First-principles data

Ca2Ga6La (P6/mmm, #191) | PET-MAD-S 1.6 (machine-learned potential) | enthalpy of formation: -0.68 eV atom⁻¹
EuIn2O4 (C2/m, #12) | GGA-PBEsol | largest local spin magnetic moment μ_spin: 6.304 μB
CuIrSc2 (Fm-3m, #225), neutral Sc vacancy defect (VSc), 32-atom cell | GGA-PBEsol | average DOS within approximately ±0.4 eV of the Fermi level: 0.596 states/eV per atom
CrMoN4Ti2 (P3m1, #156) | AM05 | average DOS within approximately ±0.4 eV of the Fermi level: 0.591 states/eV per atom
O8Sr3V2 (100) (C2, #5), 13.1 Å film | BLYP | calculated energy gap: 3.08 eV; vs expt.: bulk O8Sr3V2 (R-3m): band gap 3.45 eV (powder, 295 K, UV-visible diffuse reflectance)
NbNi2 (Fd-3m, #227), substitutional Al impurity at the Ni site (AlNi), 1 in 16 | v2-sregTM | average DOS within approximately ±0.4 eV of the Fermi level: 1.360 states/eV per atom
LaPt2Zn2 (P4/mmm), neutral Pt vacancy, 30-atom cell | GGA-PBEsol | average DOS within approximately ±0.4 eV of the Fermi level: 0.499 states/eV per atom
HfTaSi (Fmmm) | r2SCAN meta-GGA | mass density: 12.12 g cm⁻³ | average nearest-neighbour interatomic distance: 2.724 Å | average distance between Hf and its 5 nearest neighbours: 2.768 Å
Ni2CuAl4 (R3m) | PET-OMat-S (machine-learned potential) | average volume per atom: 13.6 Å3/atom
H8Hf3Se4Zr (R3m, #160) | AM05 | E_mix (ref. HfSeH2 and ZrSeH2, both R3m): -0.286 meV/atom
Mg3AgIn12 (P4/mmm), neutral Ag-on-Mg antisite (site 2 of 2), 32-atom cell | HSE06 hybrid DFT | average DOS within approximately ±0.4 eV of the Fermi level: 0.373 states/eV per atom
BiCsGaH (11-20) (P3m1, #156), 6.8 Å film | DFT-LDA | electron affinity χ: 2.85 eV